DFT results

When Cs1 Hg1 Se3 Y1 [Cmcm, #63] (+0.75% axial strain in the [010] direction) is calculated with GW (G0W0 from HSE06), the calculated smallest direct gap is 2.780 eV. Experimentally, unstrained Cs1 Hg1 Se3 Y1 (Cmcm) has a band gap of 2.54 eV (single crystal, (001) face, single-crystal optical absorption).
We ran DFT-r2SCAN on Br3 I3 K2 S1 [Fmm2, #42] and found that its calculated smallest direct gap is 1.168 eV.
When As1 S3 Sb3 Te3 [Pm, #6] is calculated with GW (G0W0 from r2SCAN), the calculated smallest direct gap is 0.489 eV.
When Mg1 Te4 Y2 [R-3m, #166] (with the lattice vectors of MgBi2Te4) is calculated with HSE06+D3(BJ), the calculated smallest direct gap is 2.600 eV.
We ran rMS-RPBEl on CdI2-type SiS2 [P-3m1] and found that its calculated smallest direct gap is 2.389 eV.
When Cd3Hg2Te5 [Imm2] is calculated with GW (G0W0 from r2SCAN), the calculated smallest direct gap is 0.794 eV.
When C5H4N2O3S2 [P-1, #2] (pressurized to 1.5 GPa) is calculated with r2SCAN+D3(BJ)-ATM, the calculated smallest direct gap is 2.443 eV.
When Al2 As3 Ga1 [P3m1, #156] (+1.2% equibiaxial strain in (0001)) is calculated with DFT-HSE06, the calculated smallest direct gap is 1.850 eV, the hole mass (harmonic mean over directions) is 0.239 m_e, the energy relative to the unstrained cell is 3.185 meV/atom and the mean in-plane stress, positive in tension is 2.025 GPa.
When Cl6 Li2 Te1 [P-31m, #162] (+1.5% axial strain in the [1-100] direction) is calculated with HSE06+D3, the calculated smallest direct gap is 3.552 eV, the energy relative to the unstrained cell is 0.528 meV/atom and the uniaxial stress, positive in tension is 0.521 GPa.
We ran HSEsol on C5H4N2O3Se2 [P-1] (at 2 GPa) and found that its calculated smallest direct gap is 3.127 eV.
We ran HSE06+D3(BJ) on C10H8Br2Cl2N2Pt [P-1, #2] (pressurized to 4 GPa) and found that its calculated smallest direct gap is 2.922 eV.
When BaSrCa2P2O [I4mm] is calculated with DFT-HSE06, the calculated smallest direct gap is 1.532 eV.
When C4Br4S3 [P-1] is calculated with DD-r2SCANH, the calculated smallest direct gap is 3.896 eV.
We ran DFT-HSE06 on Ag2 Hg1 Se2 Sn1 Te2 [C2, #5] and found that its calculated smallest direct gap is 0.386 eV.
We ran sX-LDA on Ba1 Cu2 S4 Ti1 [I222, #23] (pressurized to 1.5 GPa) and found that its calculated smallest direct gap is 1.734 eV.
We ran B3LYP on rutile SnO2 [P42/mnm] and found that its calculated smallest direct gap is 2.851 eV. Experimentally, it has a band gap of 3.6 eV (rutile, direct, low temperature).
We ran HSE06+D3 on Al1 Ga1 S3 [Cmc2_1, #36] ((010) plane strained biaxially by -2.25%, remaining dimensions unchanged) and found that its calculated smallest direct gap is 3.883 eV, its energy relative to the unstrained cell is 13.08 meV/atom and its mean in-plane stress, positive in tension is -4.812 GPa.
When BaRuO4 [I41/amd] (on the lattice of CaRuO4) is calculated with DFT-HSE06, the calculated smallest direct gap is 2.484 eV, the largest spin moment on one atom is 1.096 μB and the median energy of the optical transitions is 8.078 eV.
When hexagonal LiO [P63/mmc] (-0.75% uniaxial strain along [1-100]) is calculated with DFT-HSE06, the calculated smallest direct gap is 4.614 eV, the median energy of the optical transitions is 12.89 eV, the energy relative to the unstrained cell is 0.262 meV/atom and the uniaxial stress, positive in tension is -1.185 GPa. When unstrained LiO (P63/mmc) is measured, the optical gap is 3.0 eV (powder, 295 K, UV/Vis diffuse reflectance).
When KNbO3 [P4mm] is calculated with DFT-HSE06, the calculated smallest direct gap is 3.906 eV.
When Ag2 Hg1 Se3 Si1 Te1 [Cm, #8] (-1.5% equibiaxial strain in (010)) is calculated with DFT-r2SCAN, the calculated smallest direct gap is 0.401 eV.
We ran DFT (LDA) on Ag1 Hg1 I1 S1 [Pmma, #51] (+0.8% equibiaxial strain in (001)) and found that its calculated smallest direct gap is 1.148 eV.
When Cs1 Na2 O1 Se3 Ta1 [Cm, #8] is calculated with B3LYP, the calculated smallest direct gap is 3.849 eV.
When CoPS (cobalt phosphosulphide) [P2_1/c, #14] is calculated with DFT-HSE06, the calculated smallest direct gap is 1.805 eV.